- tetragonal F$_{4}$MgTl$_{2}$ (I4/mmm): DFT (r2SCAN) hole effective mass (harmonic mean over directions) 0.945 mₑ
- hexagonal Lu$_{4}$N$_{2}$SSn (P$\bar{6}$m2): HSEsol computed energy band gap 0.00 eV
- tetragonal PtRh$_{2}$Sc (P4/mmm): hybrid DFT (HSE06) lowest optical phonon frequency at Γ (imaginary shown as negative) 151.5 1/cm
- monoclinic GaI$_{4}$K$_{2}$Na (P2/m): DFT (PBEsol) Debye temperature from elastic constants 139.6 K
- tetragonal CaCdF$_{4}$ (P4/mmm), superlattice with a 1 + 1 repeat: HISS computed energy band gap 7.52 eV
- NiAs-type CuSn (P6$_{3}$/mmc): DFT (r2SCAN) DOS within ~0.2 eV of E$_{F}$ 0.317 states/eV per atom, average v$_{F}$ 11.88 10⁵ m/s, free-carrier plasma energy averaged over all directions 8.311 eV, basal-plane Drude plasma energy ħω_p 8.618 eV, intraband plasma frequency ω$_{p}$ (E ∥ c) 7.660 eV, product of resistivity and electron mean free path, averaged over directions 9.067 10⁻¹⁶ Ω m²
- orthorhombic PbPt$_{5}$ (Cmmm): PET-OMAD-S (machine-learned potential) mean atomic volume 16.2 Å^3/atom
- trigonal S$_{2}$Se$_{4}$Sn$_{2}$Ti (P$\bar{3}$m1): hybrid DFT (HSE06) computed energy band gap 0.76 eV
- monoclinic CdSn$_{3}$Sr$_{2}$ (Cm): BEEF-vdW E$_{f}$ -0.47 eV per atom
- monoclinic Ge$_{4}$S$_{3}$Te (C2/m): DFT (r2SCAN) mean atomic volume 21.6 Å^3/atom
- vacancy-ordered double perovskite Rb2SnCl6 (Fm-3m): hybrid DFT (HSE06) computed lowest direct bandgap 3.887 eV [experiment: optical gap 4.42 eV (powder, diffuse reflectance)]
- Ti2FeB6 (R-3m): hybrid DFT (HSE06) (remark: without LO-TO splitting) highest Γ-point phonon frequency 923 1/cm
- Al2Se2S (Cm): r2SCAN+rVV10 mean atomic volume 21.8 Å^3/atom
- cubic FeGeMn$_{2}$ (F$\bar{4}$3m): rMGGAC (remark: doubtful) magnetization M 0.44 μB per atom
- CaIn4Sb2 (C2/m): DFT (PBEsol) mean interatomic distance between antimony and its 12 nearest neighbouring atoms 3.367 Å
- trigonal MgPt$_{2}$Si$_{2}$Sr (P$\bar{3}$m1): DFT (PBEsol) DOS within ~0.2 eV of E$_{F}$ 0.377 states/eV per atom, Hill-averaged shear modulus G$_{H}$ 43.62 GPa, E$_{Hill}$ 114.0 GPa, elastic modulus C$_{11}$ 198.7 GPa, elastic modulus C$_{12}$ 87.57 GPa, elastic modulus C$_{13}$ 57.90 GPa